Computed values

Crystal; Symmetry; System; Method; Remark; Calculated VBM–CBM gap [eV]; expt.
BFN (Ba2FeNbO6); Amm2, no. 38; (001) in-plane biaxial strain of +1.6%; GGA-PBEsol; -; 0.00; -
MoIr; Pm-3m, no. 221; -; r²SCAN; -; 0.00; MoIr (Pmma): band gap = 0 eV (a metal, no gap)
MgZn5O6; P-4m2, no. 115; ε_[100] = +1.5%, uniaxial; PBE0@PBE; -; 3.37; -
K2PtC2; P-3m1; +3% uniaxial strain along [11-20]; PW91+SOC; -; 0.65; -
In3GaPAs3; Pmm2; -; PBEsol+D3; doubtful: so small a gap may close between the k-points; 0.05; -
FeNiCdZn; Pmm2, no. 25; (001) in-plane biaxial strain of +2.4%; revPBE; -; 0.00; -
AuLi5Cl6; R3, no. 146; ε_[0001] = +1.2%, uniaxial; PBE0@PBE; -; 4.79; -
Mg7Zr; Fm-3m, no. 225; -; r²SCAN+rVV10; -; 0.00; -
CdZn3S4; P-43m, no. 215; -; GLLB-SC; -; 3.24; Cd0.25Zn0.75S (alloy, P63mc): band gap = 3.2 eV (film, optical absorption)
CaZrPd4Bi2; R-3m; +1.5% biaxial strain in the (0001) plane; WC; -; 0.00; -
LiAgO; C2/c; at 2.5 GPa; HSE; -; 1.84; -
Pt2S2SeTe; P3m1, no. 156; -; r²SCAN; -; 0.00; -
cubic BaCl2; Fm-3m; -; GW (G₀W₀@PBE); -; 7.68; -
K5RbS6; Amm2, no. 38; (100) in-plane biaxial strain of -4.5%; HSE06@PBE; -; 2.43; -
TiGeSi2O8; Immm, no. 71; (100) biaxial strain, ε∥ = +2%, ε⊥ = 0; LDA; -; 1.47; -
Cd3STe2; Cm, no. 8; (001) in-plane biaxial strain of -1.2%; HSE06@PBE; -; 0.93; -
H2NiO2; P-3m1; +0.75% biaxial strain in the (0001) plane; LDA+U; -; 2.78; H2NiO2 (P-3m1): optical gap = 3.7 eV (approximate, p-type, discharged electrode material, optical absorption)
3R-molybdenum disulphide; R3m, no. 160; -; LDA; -; 0.68; -
In4Te2SeS; P3m1; -; HSE; -; 0.90; -
Ba2HfZrO6; P4/mmm; +3% uniaxial strain along [100]; HSE06@PBE; -; 4.91; -
YTi2NbO8; I-4, no. 82; -; GGA-PBE; -; 2.35; -
Ba2S3; I41md, no. 109; ε_[001] = +3%, uniaxial; HSE06@PBE; -; 2.57; -
Fe2SSe; P4/nmm, no. 129; (001) in-plane biaxial strain of +3%; LDA; doubtful; 0.00; -
sodium hydrogen sulfide (NaHS); P21/m, no. 11; -; HSE; -; 4.46; -
Al4B3P7; Cm, no. 8; (001) in-plane biaxial strain of +0.5%; RPBE; -; 0.98; -
Ga6Sb5Bi; P-4m2, no. 115; -; GGA-PBE; -; 0.00; -
NbSeTe; P-6m2, no. 187; +2.25% [11-20]/[0001] shear strain; rev-vdW-DF2; -; 0.00; -
Ge4SSe3; P21, no. 4; ε_[010] = -1.2%, uniaxial; GLLB-SC; -; 1.32; GeS0.25Se0.75 (alloy, Pnma): band gap = 1.27 eV (nanostructure, diffuse reflectance)
Cd3Sn5O8; Fmm2, no. 42; -; rev-vdW-DF2; -; 0.00; -
LaTeCl; P4/nmm; -; GW (G₀W₀@PBE); -; 1.32; -
GaGe2SbTe5; P3m1; on the lattice of ScGe2SbTe5; HSE; doubtful: the step to a band edge, which was taken from another method's bands, may not hold here; 0.00; -
Mo2SSe2Te; P3m1, no. 156; +4.5% [11-20]/[0001] shear strain; HSE; -; 0.80; -